Calculated properties

In the lab, MgSb2O6 (P42/mnm) shows an optical gap of 4.3 eV (powder, optical). HSE gives MgSb2O6 (P-31m) a calculated E$_g$ of 4.36 eV.